ordered Mg0.25Cd0.25Zn0.5S in P3m1, 30% unlike-species pairs, P3m1 ordering by HSE06@PBE → calculated band gap 2.71 eV
Hf1 Se2 Sn1 Te2 in C2, uniaxially strained by +1.5% along [100], zero transverse strain by DFT-HSE06 → calculated band gap 1.02 eV
Sb2Te3 (diantimony tritelluride) in R-3m, +1.5% [11-20] uniaxial strain by PBE+D3(BJ) → calculated band gap 0.00 eV [observed: unstrained Sb2Te3 (R-3m): band gap = 0.28 eV]
ordered GeS0.5Se0.25Te0.25 in Pm by GW (G₀W₀@PBE) → calculated band gap 0.85 eV